Computed values

Compound  Space group  Case  Theory  Result  experimental value
MnNi₃Be₄  I4/mmm, tetragonal  -  DFT (PBEsol)  atomic volume 8.8 Å³/atom  -
VMoP₂  P6₃/mmc, hexagonal  -  r2SCAN meta-GGA  elastic shear modulus 138 GPa; Young's modulus 338 GPa  -
SrMgSn  Pnma  -  DFT (PBE)  atomic volume 30.0 Å³/atom  volume 29.35 Å³/atom (diffraction)
β-SiBr₄  -  -  r2SCAN+D4  crystal lattice energy 52.8 kJ/mol  -
ZnN2H4Te  P21  -  DFT (PBE)  total magnetic moment per atom 0.00 μ_B/atom  -
CuMn₂F₆  P-1, triclinic  -  r2SCAN+U  computed smallest direct gap 1.09 eV  -
EuCl₂  Pnma, orthorhombic  -  r2SCAN+rVV10  total magnetic moment per atom 2.33 μ_B/atom  -
TaGeAs  P4/nmm, tetragonal  -  r2SCAN meta-GGA  elastic shear modulus 106 GPa; Young's modulus 261 GPa  -
CuTeI  P4₁22, tetragonal  -  r2SCAN+rVV10  total magnetic moment per atom 0.00 μ_B/atom  -
CsW₂O₆  Imma, orthorhombic  -  r2SCAN+U  maximum on-site magnetic moment 0.40 μ_B; saturation magnetisation μ_0M_s 0.08 T; energy gain of the FM state over the most stable alternative spin configuration 3 meV per magnetic atom  -
Tl₃TaS₄  I-43m, cubic  -  an optimally tuned hybrid (PBE-based)  tuned short-range Hartree–Fock exchange fraction 21.7 %; Wannier spread Ω of the orbital used for tuning 2.99 Å²  -
BeMn2Si2O7  P-421m  -  r2SCAN+U+rVV10  computed VBM–CBM gap 3.83 eV  -
Ti₂SnB  R3m, rhombohedral  -  r2SCAN meta-GGA  maximum on-site magnetic moment 0.76 μ_B; saturation magnetisation μ_0M_s 0.00 T; Fermi-level spin polarization magnitude 0.0 %; energy gain of the FM state over the most stable alternative spin configuration -10.8 meV per magnetic atom  -
GdHSe  P-6m2, hexagonal  -  r2SCAN meta-GGA  maximum on-site magnetic moment 6.86 μ_B; saturation magnetisation μ_0M_s 0.00 T; energy gain of the FM state over the most stable alternative spin configuration -4 meV per magnetic atom  -
Ta₆RhSn  Pm-3, cubic  -  DFT (PBE)  atomic volume 18.1 Å³/atom  -
Na₂Cu₂ZnTe₃  P6₃mc, hexagonal  -  r2SCAN meta-GGA  ρ_calc 5.12 g/cm3; energy relative to competing phases 34 meV atom⁻¹; cohesive energy (E_coh) 2.85 eV atom⁻¹  -
NaAcSe2  P63mc  -  HSE06 hybrid DFT  computed smallest direct gap 3.44 eV  -
V₃NiH₈  Pm-3m, cubic  spin polarisation off  r2SCAN meta-GGA  ΔEf -0.12 eV atom⁻¹  -
Na₅RhSb₂  Ibam, orthorhombic  -  r2SCAN meta-GGA  ρ_calc 4.02 g/cm3; energy relative to competing phases 197 meV atom⁻¹; cohesive energy (E_coh) 2.32 eV atom⁻¹; density of states at the Fermi level 0.46 per eV per atom  -
Li₇Rh  P4/mmm, tetragonal  -  r2SCAN meta-GGA  ρ_calc 1.91 g/cm3; energy relative to competing phases 36 meV atom⁻¹; cohesive energy (E_coh) 2.07 eV atom⁻¹; density of states at the Fermi level 0.30 per eV per atom  -
SrPdGe3  I4mm  -  r2SCAN meta-GGA  ρ_calc 6.62 g/cm3; energy relative to competing phases -26 meV atom⁻¹; density of states at the Fermi level 0.34 per eV per atom  -
IrCuBe₂  Fm-3m, cubic  -  r2SCAN meta-GGA  total magnetic moment per atom 0.00 μ_B/atom  -
EuTe₂  I4/mcm, tetragonal  -  DFT (PBE)  maximum on-site magnetic moment 6.80 μ_B; saturation magnetisation μ_0M_s 0.00 T; Fermi-level spin polarization magnitude 0.0 %; energy gain of the FM state over the most stable alternative spin configuration -1.6 meV per magnetic atom  -
CdPdCl₆  P-31c, trigonal  -  r2SCAN+rVV10  atomic volume 24.6 Å³/atom  -